Calculated properties

DFT (PBE) predicts that CoCu [No. 187] has a magnetic moment per atom of 0.8 μB/atom.
MACE-MPA-0 (machine-learned potential) predicts that Ta2VN3 [P-6] has a Voigt–Reuss–Hill shear modulus of 68.12 GPa, a VRH-averaged elastic modulus E of 186.9 GPa, a C11 of 329.4 GPa, a C12 of 247.7 GPa, a C13 of 149.8 GPa and a C33 of 437.2 GPa.
DFT (PBE) predicts that Cs2Zn3ZrF12 [R-3m] has a density of 4.043 g/cc, an avg. NN distance rNN of 2.132 angstrom, a unit-cell parameter a of 7.479 angstrom, a c of 19.87 angstrom and an average Zn-site bond length (4 nearest neighbors) of 2.002 angstrom.
PBE+U gives Cd2AsVO6 [Cmc21] a unit-cell parameter a of 9.006 angstrom, a unit cell dimension b of 11.40 angstrom and a c of 5.237 angstrom.
DFT-LDA gives AuAgSn8 [No. 21] a N(E) within ~0.2 eV of EF of 0.463 states/eV per atom.
When unstrained NiTe (P63/mmc) is measured, the volume is 18.15 Å³/atom (diffraction). DFT (PBEsol) gives NiAs-type NiTe [No. 194] (-2% uniaxial strain along [0001]) a volume of 18 Å³ per atom.
Experimentally, Ni0.5Pt0.5 (alloy, Fm-3m) has a saturation moment per atom of 0.22 μB (average moment per atom). DFT (PBE) gives PtNi [No. 166] a magnetic moment per atom of 0.5 μB/atom.
DFT (PBE) predicts that LiScCoH5 [No. 129] (+1.5% biaxial strain in the (001) plane) has an out-of-plane strain normal to (001) of -0.619 %.
DFT (PBEsol) gives Te2MoO9 [No. 65] (at 9 GPa) a unit-cell parameter a of 7.110 angstrom, a unit cell dimension b of 12.52 angstrom, a c of 3.741 angstrom, a density of 4.937 g/cc, an avg. NN distance rNN of 1.874 angstrom and an average Te-site bond length (6 nearest neighbors) of 1.885 angstrom.
PBEsol+U gives HfMo2TiO8 [No. 10] a N(E) within ~0.4 eV of EF of 0.114 states/eV per atom, an electron spin polarization in an energy window around EF of 99.69 % and a maximum spin magnetic moment on a single atom of 1.771 Bohr magnetons.
HSE06@PBE predicts that SnSi3 [R3m] (remark: doubtful: the step to a band edge, which was taken from another method's bands, may not hold here) has a computed E_gap of 0.7 eV.
DFT (PBEsol) gives Sn3SiO8 [No. 148] a volume of 10 Å³ per atom.